Simulation summary

When Pb2HfSnO6 [P4/mmm] is calculated with DFT-PBE, the average volume per atom is 14.1 Å³/atom.
When ordered NiSi0.25Ge0.75 [No. 6] is calculated with PET-OMat-S (machine-learned potential), the average volume per atom is 13.3 Å³/atom.
When intermetallic CoPdAgIn [No. 216] (at 4 GPa) is calculated with PET-OMat-S (machine-learned potential), the average volume per atom is 15.9 Å³/atom.
We ran PET-MAD-S 1.6+D3(BJ) (machine-learned potential) on AlB6N7 [Fmm2] (at 4 GPa) and found that its average volume per atom is 8.5 Å³/atom.
Experiment gives CaSi2 (P-3m1) a volume of 22.25 Å³/atom (diffraction). We ran MACE-MPA-0 (machine-learned potential) on 3R-calcium disilicide and found that its average volume per atom is 22.0 Å³/atom.
When Mg6ZnS7 [R-3m] (+1.5% uniaxial strain along [0001]) is calculated with MACE-MPA-0 (machine-learned potential), the average volume per atom is 17.7 Å³/atom.
When Ag2SiO3 (P212121) is measured, the volume is 13.35 Å³/atom (diffraction). When Ag2SiO3 [Pmmn] is calculated with DFT-PBEsol, the average volume per atom is 12.6 Å³/atom.
We ran DFT-PBE on Ta3CN2 [No. 38] (+1% biaxial strain in the (010) plane) and found that its average volume per atom is 11.8 Å³/atom.
We ran rev-vdW-DF2 on TaMoS3Se [P3m1] and found that its average volume per atom is 19.3 Å³/atom.
In the lab, Li2Pt (P6/mmm) shows a volume of 13.52 Å³/atom (diffraction). When intermetallic Li2Pt [No. 194] is calculated with DFT-PBE, the average volume per atom is 14.0 Å³/atom.
We ran rVV10 on Y2PF3 [No. 65] and found that its average volume per atom is 24.2 Å³/atom.
When the scandium aluminum gallium nitride Sc3Al2GaN6 [No. 12] is calculated with DFT-PBEsol, the average volume per atom is 10.1 Å³/atom.
We ran MACE-MPA-0+D3(BJ) (machine-learned potential) on ordered In0.25Ga0.75Se0.5S0.5 [No. 156] (+1.2% biaxial strain in the (10-10) plane) and found that its average volume per atom is 25.4 Å³/atom.
When the cobalt gold oxide CoAu2O4 [No. 62] is calculated with PBE+U, the average volume per atom is 13.8 Å³/atom.
We ran DFT-PBEsol on TaO2F (tantalum dioxyfluoride) [No. 131] (-0.8% biaxial strain in the (100) plane) and found that its average volume per atom is 14.8 Å³/atom.
We ran DFT (r2SCAN) on the scandium indium hafnium nitride Sc2InHf2N5 [No. 166] (at 6 GPa) and found that its average volume per atom is 12.5 Å³/atom.
When ordered SrZr0.5Hf0.5O3 [No. 123] is calculated with DFT (LDA), the average volume per atom is 13.6 Å³/atom.
When AlB3N4 [C2/m] (at 4 GPa) is calculated with r2SCAN+D3(BJ), the average volume per atom is 8.9 Å³/atom.
When the yttrium scandium vanadium oxide YScV2O6 [No. 164] (spins alternating (0001) planes) is calculated with DFT-PBE, the average volume per atom is 12.0 Å³/atom.
When the vanadium iron silicide V6Fe16Si7 [No. 225] is calculated with DFT-PBE, the average volume per atom is 11.7 Å³/atom.
In the lab, BaTiS3 (P63/mmc) shows a volume of 22.92 Å³/atom (diffraction). When BaTiS3 (barium titanium sulfide) [No. 38] is calculated with DFT-PBE, the average volume per atom is 23.0 Å³/atom.
We ran PET-OMat-S (machine-learned potential) on the hafnium cobalt nickel silicide HfCoNiSi2 [No. 119] (+0.5% uniaxial strain along [110]) and found that its average volume per atom is 13.5 Å³/atom.
We ran DFT-PBE on CsCl-type MgSc (started as CsCl type) and found that its average volume per atom is 23.6 Å³/atom.
We ran DFT (LDA) on Ge3Si3N8 [R3] (+1.6% biaxial strain in the (0001) plane) and found that its average volume per atom is 10.6 Å³/atom.
When ordered Ge0.5Si2.5N4 [No. 82] (+0.75% uniaxial strain along [110]) is calculated with SevenNet-l3i5 (machine-learned potential), the average volume per atom is 10.1 Å³/atom.
When the cobalt nickel silicide CoNi3Si8 [No. 139] is calculated with DFT (LDA), the average volume per atom is 12.5 Å³/atom.
In the lab, FeNi (P4/mmm) at ambient pressure shows a volume of 11.49 Å³/atom (diffraction). We ran DFT (r2SCAN) on tetrataenite (FeNi) (at 10 GPa) and found that its average volume per atom is 10.6 Å³/atom.
We ran MACE-MPA-0 (machine-learned potential) on MnPtAgAl [F-43m] and found that its average volume per atom is 15.4 Å³/atom.
In experiments on unstrained LaSc3B4O12 (Cc), the volume is 11.10 Å³/atom (diffraction). When β-LaSc3B4O12 [No. 155] (-2% uniaxial strain along [1-100]) is calculated with PET-OMat-S (machine-learned potential), the average volume per atom is 11.3 Å³/atom.
We ran DFT (r2SCAN) on La2AsO2 [I4/mmm] and found that its average volume per atom is 21.4 Å³/atom.
We ran PET-OMat-S (machine-learned potential) on AuNiSeTe [R3m] (at 12 GPa) and found that its average volume per atom is 17.8 Å³/atom.
Experiment gives unstrained MgAg (Pm-3m) a volume of 18.16 Å³/atom (diffraction). We ran EAM (force field) on B2 MgAg [No. 221] (-0.75% biaxial strain in the (111) plane) and found that its average volume per atom is 19.5 Å³/atom.